Crystal & Space group & System & experiment & Method & Remark & Result \\
\hline
Sb$_{2}$SeTe$_{2}$ & - & two-dimensional crystal, uniaxial Δa/a$_{0}$ = -1%, with a the shortest lattice vector & - & DFT-PBEsol & without LO-TO splitting & ω$_{max}$(Γ) 188 1/cm \\
LiO$_{6}$Pb$_{2}$Re & Fm$\bar{3}$m, no. 225 & - & - & rSCAN & doubtful; without LO-TO splitting & ω$_{max}$(Γ) 833 1/cm \\
Al$_{5}$Ti$_{2}$W & Pmm2, no. 25 & - & - & DFT-PBEsol & - & N(E) within ~0.2 eV of E$_{F}$ 0.580 states/eV per atom \\
CK$_{4}$PbTe & R3m, no. 160 & - & - & PBE+D3(BJ) & doubtful & hole conductivity effective mass (directional harmonic mean) 2.332 m₀ \\
Ge2Si3O10 & C2 & - & - & HSE06@PBE & - & computed E$_{g}$ 6.60 eV \\
ordered ScGa$_{0.5}$Al$_{0.5}$O$_{3}$ & P$\bar{6}$m2, no. 187 & - & - & DFT-PBEsol & - & conduction-band effective mass 0.54 m₀ \\
AgCl$_{6}$CsKSc & P4/nmm, no. 129 & - & - & DFT-PBE & doubtful: it includes the strain energy of another functional's geometry & E$_{form}$ -1.91 eV/atom \\
ordered In$_{2}$S$_{1.5}$Te$_{1.5}$ & Cm, no. 8 & ε$_{biax}$ = -3% in the (100) plane & - & RPBE+D3 & - & computed E$_{g}$ 0.00 eV \\
GaN$_{3}$ScY & Imm2, no. 44 & ε$_{biax}$ = +1.5% in the (001) plane & - & DFT-PBEsol & - & hole conductivity effective mass (directional harmonic mean) 0.468 m₀; E$_{strain}$ 6.401 meV atom⁻¹; average of the two in-plane principal stresses (tension taken as positive) 5.848 GPa \\
cadmium chromium sulfide thiospinel & - & ferromagnetic & - & DFT-PBE & doubtful: it includes the strain energy of another functional's geometry & E$_{form}$ -0.87 eV/atom \\
C$_{5}$Nb$_{4}$V & R$\bar{3}$m, no. 166 & - & - & DFT-PBEsol & - & density 7.578 g/cc; average nearest-neighbor distance ⟨d$_{NN}$⟩ 2.184 Å; lattice constant a 3.111 Å; length of lattice vector c 37.86 Å; mean distance d$_{avg}$ of the 6 nearest atoms from the Nb site 2.214 Å \\
Pt$_{3}$Se$_{8}$Ta & P2/m, no. 10 & - & - & PBE+D3(BJ) & - & lattice constant a 5.396 Å; cell parameter along the b axis 3.690 Å; length of lattice vector c 12.66 Å; density 9.207 g/cc; average nearest-neighbor distance ⟨d$_{NN}$⟩ 2.537 Å; conventional unit cell angle β 90.50 degrees \\
rock salt tin monotelluride & - & - & formation enthalpy = -0.317 eV/atom (cubic) & DFT-PBEsol & - & E$_{form}$ -0.29 eV/atom \\
ZrO2 & P42/nmc & +2.4% uniaxial strain along [110] & - & DFT (LDA) & - & conduction-band effective mass 0.71 m₀ \\
hexagonal diamond (carbon) & - & P = 8 GPa & C (diamond, Fd-3m) at ambient pressure: hole mass = 0.75 m_e (300 K, density-of-states) & rSCAN & - & hole conductivity effective mass (directional harmonic mean) 0.426 m₀ \\
AlCuNi & F$\bar{4}$3m, no. 216 & - & - & DFT-r2SCAN & - & N(E) within ~0.2 eV of E$_{F}$ 0.478 states/eV per atom; ⟨v$_{F}$⟩ 7.270 10⁵ m/s \\
K$_{2}$LiSb & Cmcm, no. 63 & - & - & PBE+U & - & v$_{t}$ (polycrystal) 1.862 km/s; Debye temperature (elastic) 186.1 K \\
LiNbO3 & C2/m & - & LiNbO3 (R3c): volume = 10.55 Å³/atom (diffraction) & DFT (LDA) & - & atomic volume 11.7 Å3/atom \\
pyrargyrite silver thioantimonite & R3c, no. 161 & - & - & HSE06@PBE & - & computed minimum direct band gap 1.849 eV \\
Cu$_{3}$MoTi$_{2}$ & P3m1, no. 156 & - & - & DFT (LDA) & - & E$_{form}$ 0.15 eV/atom \\
ordered Si$_{2.5}$Ge$_{0.5}$P$_{4}$ & Pm, no. 6 & - & - & DFT-PBEsol & - & density 2.756 g/cc; average nearest-neighbor distance ⟨d$_{NN}$⟩ 2.237 Å; lattice constant a 9.467 Å; cell parameter along the b axis 3.557 Å; length of lattice vector c 9.472 Å; conventional unit cell angle β 119.5 degrees \\
Bi$_{2}$Co$_{3}$In$_{2}$Pd$_{3}$ & Pmm2, no. 25 & - & - & DFT-PBEsol & - & lattice constant a 4.385 Å; cell parameter along the b axis 5.299 Å; length of lattice vector c 7.612 Å; density 10.74 g/cc; average nearest-neighbor distance ⟨d$_{NN}$⟩ 2.528 Å \\
NbO$_{6}$Sr$_{2}$Ti & P4/mmm, no. 123 & ε$_{biax}$ = +4.5% in the (100) plane & - & rev-vdW-DF2 & - & atomic volume 13.7 Å3/atom \\
AgTi$_{3}$ & Pm$\bar{3}$n, no. 223 & - & AgTi3 (P4/mmm): volume = 17.31 Å³/atom (diffraction) & WC & - & atomic volume 16.4 Å3/atom \\